BaWN3 (barium tungsten nitride) (C2/m, no. 12) / r2SCAN / cell volume per atom: 16.9 Å³/atom
Na5Zr2F13 (sodium zirconium fluoride) (C2/m, no. 12) / r2SCAN / cell volume per atom: 13.2 Å³/atom [experiment: volume 13.34 Å³/atom (diffraction)]
Fe-Ni compound Fe2Ni3 (C2/m, no. 12) / r2SCAN / cell volume per atom: 11.0 Å³/atom
LaMg6Sn2 (P4/mmm) / r2SCAN / cell volume per atom: 24.9 Å³/atom
Hf-Ag compound HfAg3 (Pmmn, no. 59) / r2SCAN / cell volume per atom: 17.9 Å³/atom
Ca-Mn-Al compound CaMn2Al10 (Fmmm, no. 69) / r2SCAN / cell volume per atom: 16.5 Å³/atom
Cd4ZnSe5 (cadmium zinc selenide) (I-4, no. 82) / r²SCAN+rVV10 / cell volume per atom: 27.1 Å³/atom
ZnTiNb2O8 (zinc titanium niobium oxide) (P2, no. 3) / r2SCAN / cell volume per atom: 11.0 Å³/atom
Ba8Nb7O24 (barium niobium oxide) (P-3m1, no. 164) / r2SCAN / cell volume per atom: 14.2 Å³/atom
stannite-type copper magnesium tin selenide / r2SCAN / cell volume per atom: 24.0 Å³/atom
MgZr4O9 (C2/m) / r2SCAN / cell volume per atom: 11.8 Å³/atom
InSe2 (indium selenide) (C2/m, no. 12) / r²SCAN+rVV10 / cell volume per atom: 26.2 Å³/atom
Mg2ZnO3 (magnesium zinc oxide) (P-3m1, no. 164) / vdW-DF3-opt2 / cell volume per atom: 9.6 Å³/atom
ZrSiTe4 (Cmc2_1, no. 36) / vdW-DF3-opt2 / cell volume per atom: 28.6 Å³/atom
hafnium diarsenide (HfAs2) (Pnma, no. 62) / r²SCAN+rVV10 / cell volume per atom: 18.6 Å³/atom
Ruddlesden–Popper Sn2Ba3O7 / r2SCAN / cell volume per atom: 15.5 Å³/atom
La3TlC (Pm-3m) / r2SCAN / cell volume per atom: 28.8 Å³/atom
Tl-In compound TlIn3 (Pm-3m, no. 221) / r2SCAN / cell volume per atom: 27.3 Å³/atom
InSbTe2 (R3m, no. 160) / r2SCAN / cell volume per atom: 34.2 Å³/atom
Ti7Ge3O20 (Cmmm) / r2SCAN / cell volume per atom: 10.1 Å³/atom
Pd4Ge (P-421c) / r2SCAN / cell volume per atom: 15.4 Å³/atom
LaSbS3 (P2_1/c, no. 14) / r²SCAN+rVV10 / cell volume per atom: 25.7 Å³/atom
Mg5SeS4 (I4/mmm, no. 139) / r2SCAN / cell volume per atom: 18.2 Å³/atom
C14 Zn2Mg / r2SCAN / cell volume per atom: 16.0 Å³/atom [experiment: volume 16.23 Å³/atom (diffraction)]